DFT results

| compound | symmetry | case | functional | mean atomic volume [Å³ per atom] | experiment |
|---|---|---|---|---|---|
| InGa3Te2S2 | No. 156 | at 1.5 GPa | vdW-DF3-opt1 | 25.5 | - |
| TiCoSi | No. 189 | +2.4% uniaxial strain along [11-20] | HSE06 hybrid DFT | 12.7 | - |
| CrAg8 | I4/mmm | - | SevenNet-l3i5 (machine-learned potential) | 17.9 | - |
| Sr2Hf2ZrO8 | No. 12 | - | MACE-MPA-0 (machine-learned potential) | 15.6 | - |
| Ni3NCl2I | Pm | - | GGA-PBEsol | 18.1 | - |
| ScAlN2 | Pmmn | -1.5% uniaxial strain along [100] | SevenNet-l3i5 (machine-learned potential) | 9.9 | - |
| V2AlC | No. 160 | - | SCAN | 11.8 | - |
| BaSb2Te4 | No. 166 | - | optB86b-vdW | 35.3 | - |
| Cs2NaAsBr2Cl4 | I4/mmm | - | r2SCAN meta-GGA | 31.0 | - |
| Sr2HfS4 | No. 55 | - | r2SCAN meta-GGA | 25.0 | - |
| ZnCN2 | R-3m | - | rSCAN | 10.6 | ZnCN2 (I-42d): volume = 13.16 Å³/atom (293 K, diffraction) |
| LiTaOsSi | No. 216 | - | GGA-PBEsol | 13.6 | - |
| Nb6MoZn | No. 139 | - | HSEsol | 16.8 | - |
| WSe3 | No. 74 | - | MS0 | 22.9 | - |
| YOs2Si2 | No. 139 | - | GGA-PBEsol | 16.4 | - |
| SnZrI6 | No. 148 | - | r2SCAN meta-GGA | 41.1 | - |
| RhPdNi2Ge2 | No. 99 | - | MS1 | 13.0 | - |
| Ta2WCN2 | No. 8 | - | GGA-PBEsol | 10.6 | - |
| NbPt | No. 123 | - | r2SCAN+SOC | 16.1 | - |
| Ba3Pt2AuAs3 | No. 155 | - | r2SCAN meta-GGA | 26.6 | - |
| Ga3BP4 | Pmm2 | - | PET-MAD-S 1.6 (machine-learned potential) | 17.8 | - |
| CdSiPBi | No. 24 | +1.2% uniaxial strain along [010] | r2SCAN meta-GGA | 26.8 | - |
| In2PSb | No. 160 | - | DFT-LDA | 29.1 | - |
| CsYSnCl6 | No. 149 | -0.75% biaxial strain in the (0001) plane | r2SCAN+SOC | 37.9 | - |